formula & space group & system & method & remark & result & experiment \\
\hline
Zr4S5Se2Te & P3m1 & at 4 GPa & r²SCAN+D3(BJ) & - & ΔV/V0 -8.711 % & - \\
Co10NiPtAl4 & Imm2 & -3% uniaxial deformation along [100] & SevenNet-0 (machine-learned potential) & - & ΔE vs. the undeformed cell 6.907 meV per atom; uniaxial stress (tension positive) -6.648 GPa & - \\
Zr5C4O & Immm & - & GGA-PBEsol & - & mean density of states in a window of roughly ±0.2 eV centred on EF 0.214 states/eV per atom; Voigt–Reuss–Hill shear modulus 166.1 GPa; VRH-averaged elastic modulus E 401.6 GPa; Poisson's ratio (Voigt–Reuss–Hill average) 0.209; polycrystalline longitudinal elastic wave velocity vl 8.114 km/s; polycrystalline shear wave velocity 4.919 km/s & - \\
Y2TaP3O & Immm & - & SevenNet-0 (machine-learned potential) & - & bulk modulus B0 107 GPa & - \\
Ti3Sn & Pm-3m & (110) plane strained biaxially by -2.4% & LDA & - & mean density of states in a window of roughly ±0.2 eV centred on EF 1.429 states/eV per atom; ΔE vs. the undeformed cell 14.98 meV per atom; average in-plane stress (tensile positive) -5.966 GPa & - \\
ordered Ba0.5Sr0.5SbO3 & Cm & at the lattice parameters of BaSrBi2O6 & GGA-PBEsol & - & median energy of optical transitions 4.999 eV & - \\
NaHS & P21/m & - & HSE & - & computed lowest direct bandgap 4.346 eV; Voigt–Reuss–Hill shear modulus 8.68 GPa; VRH-averaged elastic modulus E 22.83 GPa; Poisson's ratio (Voigt–Reuss–Hill average) 0.315; polycrystalline longitudinal elastic wave velocity vl 4.233 km/s; polycrystalline shear wave velocity 2.201 km/s & - \\
ordered Sr0.5Ca0.5Te2 & P4/nbm & -0.8% uniaxial deformation along [110] & PET-OMat-S (machine-learned potential) & - & average volume per atom 33.4 Å³ per atom & - \\
TiMnPt2 & P4/mmm & - & GGA-PBEsol & - & magnetization M 0.68 Bohr magnetons per atom & - \\
Sc2Pd2Pb & P4/mbm & +3% biaxial strain in (110), no Poisson relaxation & r²SCAN-L & - & mean density of states in a window of roughly ±0.2 eV centred on EF 0.559 states/eV per atom & - \\
SnPt3S4Se4 & P3m1 & at 1 GPa & SCAN+rVV10 & - & average volume per atom 20.5 Å³ per atom & - \\
C10H16N2O8Pd & P1 & - & evGW0@PBEsol & - & computed band gap Eg 5.69 eV & - \\
Cd5SnS5Te & P3m1 & - & BEEF-vdW & - & ΔEf -0.44 eV/atom & - \\
vacancy-ordered double perovskite cesium tellurium bromide & - & - & MGGAC & - & computed band gap Eg 2.71 eV & optical gap 2.2 eV (optical) \\
BaInTe2F & P4/mmm & - & GGA-PBEsol & - & mean density of states in a window of roughly ±0.2 eV centred on EF 0.314 states/eV per atom; Voigt–Reuss–Hill shear modulus 17.97 GPa; VRH-averaged elastic modulus E 47.76 GPa; elastic modulus C11 92.07 GPa; elastic modulus C12 25.10 GPa; elastic modulus C13 23.40 GPa & - \\
Mn6B2Si & Immm & - & GGA-PBEsol & - & average volume per atom 9.3 Å³ per atom & - \\
Sr2MnReO6 & Fm-3m & at 4 GPa & BEEF-vdW & doubtful & mean density of states in a window of roughly ±0.2 eV centred on EF 0.421 states/eV per atom; spin polarization near EF -25.56 %; largest local magnetic moment (spin contribution) 3.308 μB & - \\
PuMn2 & P63/mmc & - & GGA-PBEsol & - & average volume per atom 14.3 Å³ per atom & PuMn2 (Fd-3m): volume 16.14 Å³/atom (diffraction) \\
SnBi2ZrO6 & R3 & - & HLE16 & - & computed band gap Eg 2.62 eV & - \\
Rb3AsS4 (rubidium tetrathioarsenate) & I-43m & - & GGA-PBEsol & - & computed band gap Eg 2.10 eV & - \\
Rb2KNb3O9 & P3m1 & - & mBJ & - & median energy of optical transitions 7.536 eV & - \\
Ag12CuIn3 & P4/mmm & +1.2% uniaxial strain along [110] & r²SCAN & - & mean density of states in a window of roughly ±0.4 eV centred on EF 0.287 states/eV per atom; uniaxial stress (tension positive) 1.103 GPa & - \\
NbS2 (niobium disulfide) & R-3m & (0001) plane strained biaxially by +2.4% & GFN1-xTB (tight binding) & - & mean density of states in a window of roughly ±0.2 eV centred on EF 1.203 states/eV per atom; mean Fermi velocity ⟨vF⟩ 1.660 10⁵ m/s; ΔE vs. the undeformed cell 5.911 meV per atom; average in-plane stress (tensile positive) 1.948 GPa & - \\
KNi2IO6 & R3 & - & GGA-PBEsol & not the ground state; doubtful: the run may have ended in a false, metastable or unconverged electronic or spin state & mass density 5.299 g/cm³; a-axis lattice constant 5.305 Å; lattice constant c 14.63 Å & - \\